DFT results

Within PBEsol, monoclinic Ta2Mo2CN3 [Pm] is found to have a N(E) within ~0.2 eV of EF of 0.261 states/eV per atom, an isotropic shear modulus μ (Hill approximation) of 241.9 GPa, a Hill-averaged Young's modulus of 594.7 GPa, a Hill-averaged Poisson ratio of 0.229, a polycrystalline longitudinal elastic wave velocity vl of 7.516 km/s and a S-wave velocity of the polycrystalline material of 4.455 km/s.
hexagonal Ti4AlAsN2 [P-6m2] was studied in HISS, where its N(E) within ~0.2 eV of EF equals 0.320 states/eV per atom.
TiWNi2Zn2 [P-3m1] was studied in PBEsol, where its N(E) within ~0.2 eV of EF equals 0.427 states/eV per atom, its isotropic shear modulus μ (Hill approximation) equals 84.69 GPa, its Hill-averaged Young's modulus equals 221.2 GPa, its elastic modulus C11 equals 342.7 GPa, its elastic modulus C12 equals 128.1 GPa and its elastic modulus C13 equals 102.2 GPa.
Mo2TaNbC4 [Pmm2] was studied in PBEsol, where its N(E) within ~0.2 eV of EF equals 0.442 states/eV per atom, its isotropic shear modulus μ (Hill approximation) equals 166.8 GPa, its Hill-averaged Young's modulus equals 430.7 GPa, its Hill-averaged Poisson ratio equals 0.291, its polycrystalline longitudinal elastic wave velocity vl equals 7.490 km/s and its S-wave velocity of the polycrystalline material equals 4.065 km/s.
cubic Nb6PtGa [Pm-3] was studied in HSE06, where its N(E) within ~0.2 eV of EF equals 1.134 states/eV per atom.
Within LAK, TiFeCoSi [F-43m] (+0.75% biaxial strain in the (001) plane) is found to have a N(E) within ~0.2 eV of EF of 0.409 states/eV per atom, an average Fermi velocity of 2.837 10⁵ m/s, a spin polarization near the Fermi level of 96.22 %, a maximum local spin moment of 0.876 Bohr magnetons, an energy relative to the unstrained structure of 1.104 meV per atom and a half-trace of the in-plane stress tensor (compression negative) of 1.993 GPa.
tetragonal Zr2MoRh [P4/mmm] was studied in HSE06, where its N(E) within ~0.2 eV of EF equals 0.659 states/eV per atom and its average Fermi velocity equals 4.072 10⁵ m/s.
tetragonal Ba2MnZn2As2O2 [I4/mmm] ((001) in-plane biaxial strain of +0.5%) was studied in r²SCAN+rVV10, where its N(E) within ~0.2 eV of EF equals 0.054 states/eV per atom, its spin polarization near the Fermi level equals 43.87 %, its maximum local spin moment equals 4.177 Bohr magnetons, its energy relative to the unstrained structure equals 0.502 meV per atom and its half-trace of the in-plane stress tensor (compression negative) equals 0.842 GPa.
TiNi2Cu [P4/mmm] was studied in OFR2, where its N(E) within ~0.2 eV of EF equals 0.370 states/eV per atom and its average Fermi velocity equals 4.457 10⁵ m/s.
Within TM, tetragonal Zr2IrPtCu2Al2 [P-4m2] is found to have a N(E) within ~0.2 eV of EF of 0.563 states/eV per atom.
cubic V2MoCr [F-43m] ((001) in-plane biaxial strain of +3%) was studied in LDA, where its N(E) within ~0.2 eV of EF equals 0.857 states/eV per atom, its average Fermi velocity equals 4.969 10⁵ m/s, its energy relative to the unstrained structure equals 31.20 meV per atom and its half-trace of the in-plane stress tensor (compression negative) equals 12.59 GPa.
tetragonal LaCo2SnSi [I4mm] was studied in HSE06, where its N(E) within ~0.2 eV of EF equals 0.280 states/eV per atom.
tetragonal YZn2Ge [P4/mmm] ((001) in-plane biaxial strain of +1.6%) was studied in MN12-SX, where its N(E) within ~0.2 eV of EF equals 0.264 states/eV per atom and its average Fermi velocity equals 10.53 10⁵ m/s.
Within PBEsol, trigonal W4CuAl3 [P3m1] is found to have a N(E) within ~0.2 eV of EF of 0.604 states/eV per atom.
tetragonal germanium diselenide [P4_2/mnm] was studied in SOGGA11, where its N(E) within ~0.2 eV of EF equals 0.398 states/eV per atom.
rhombohedral GaSb3Se4Te2 [R3m] (+1.6% equibiaxial strain in (0001), other strain components zero) was studied in optB88-vdW, where its N(E) within ~0.2 eV of EF equals 0.093 states/eV per atom, its energy relative to the unstrained structure equals 4.233 meV per atom and its half-trace of the in-plane stress tensor (compression negative) equals 1.474 GPa.
Within WC, ZnSe [P63/mmc] is found to have a N(E) within ~0.2 eV of EF of 0.169 states/eV per atom and an average Fermi velocity of 3.440 10⁵ m/s.
tetragonal Mo6IrAl [P4/mmm] was studied in rMS-RPBEl, where its N(E) within ~0.2 eV of EF equals 0.795 states/eV per atom.
trigonal NiAuPb2 [P-3m1] ((10-10) in-plane biaxial strain of -3.6%) was studied in HSE06, where its N(E) within ~0.2 eV of EF equals 0.409 states/eV per atom, its average Fermi velocity equals 9.478 10⁵ m/s and its half-trace of the in-plane stress tensor (compression negative) equals -3.872 GPa.
Within PBEsol, cubic Ni3Co [Pm-3m] (in the unit cell of Ni3Sn) is found to have a N(E) within ~0.2 eV of EF of 1.831 states/eV per atom, an average Fermi velocity of 1.888 10⁵ m/s, a spin polarization near the Fermi level of -82.78 % and a maximum local spin moment of 1.912 Bohr magnetons. When unstrained Ni3Co (alloy, Fm-3m) is measured, the ordered moment is 1.9 μB (for Co, neutron diffuse scattering).
trigonal NbV3CN3 [P3m1] (in the unit cell of NbW3CN3) was studied in PBEsol (remark: doubtful: the average over energy may be far from the value at the Fermi level itself, and can even change the other way), where its N(E) within ~0.2 eV of EF equals 0.547 states/eV per atom.
La4GaPS2 [P2/m] was studied in PBEsol, where its N(E) within ~0.2 eV of EF equals 0.450 states/eV per atom, its isotropic shear modulus μ (Hill approximation) equals 36.80 GPa, its Hill-averaged Young's modulus equals 94.55 GPa, its Hill-averaged Poisson ratio equals 0.284, its polycrystalline longitudinal elastic wave velocity vl equals 4.640 km/s and its S-wave velocity of the polycrystalline material equals 2.546 km/s.
rhombohedral ScLiGa2 [R-3m] (in the unit cell of ScCuGa2) was studied in MS-PBEl, where its N(E) within ~0.2 eV of EF equals 0.377 states/eV per atom and its average Fermi velocity equals 5.815 10⁵ m/s.
Within PBEsol, trigonal NbMoSi2 [P3m1] is found to have a N(E) within ~0.2 eV of EF of 0.509 states/eV per atom, an isotropic shear modulus μ (Hill approximation) of 48.18 GPa, a Hill-averaged Young's modulus of 133.3 GPa, an elastic modulus C11 of 188.4 GPa, an elastic modulus C12 of 171.8 GPa and an elastic modulus C13 of 191.2 GPa.
Within vdW-DF3-opt2, WSi [P213] is found to have a N(E) within ~0.2 eV of EF of 0.591 states/eV per atom.
Within rev-vdW-DF2, tetragonal KNi2Se2 [I4/mmm] (pressurized to 4 GPa) is found to have a N(E) within ~0.2 eV of EF of 1.044 states/eV per atom.
BaSrAs2 [P-6m2] (on the lattice of BaCaAs2) was studied in PBEsol, where its N(E) within ~0.2 eV of EF equals 0.101 states/eV per atom.
orthorhombic Al3Ni2 [Cmmm] was studied in PBEsol, where its N(E) within ~0.2 eV of EF equals 0.388 states/eV per atom.
Within HSE06+D3(BJ), trigonal ordered ZrS0.5Se0.5Te [P3m1] ([11-20] axis strained uniaxially by -0.5%) is found to have a N(E) within ~0.2 eV of EF of 0.121 states/eV per atom, an energy relative to the unstrained structure of 0.179 meV per atom and a uniaxial stress (tension positive) of -0.475 GPa.
trigonal Hf2TaSe4Te2 [P3m1] ([1-100] axis strained uniaxially by -1%) was studied in HSE06+D3(BJ), where its N(E) within ~0.2 eV of EF equals 0.301 states/eV per atom, its energy relative to the unstrained structure equals 0.705 meV per atom and its uniaxial stress (tension positive) equals -0.980 GPa.
Within PBEsol, GaB4N4P [R3m] is found to have a N(E) within ~0.2 eV of EF of 0.052 states/eV per atom.
Within PBEsol, trigonal MoPt2Au2 [P-3m1] ([1-100] axis strained uniaxially by +2%) is found to have a N(E) within ~0.2 eV of EF of 0.852 states/eV per atom, an energy relative to the unstrained structure of 2.353 meV per atom and a uniaxial stress (tension positive) of 2.337 GPa.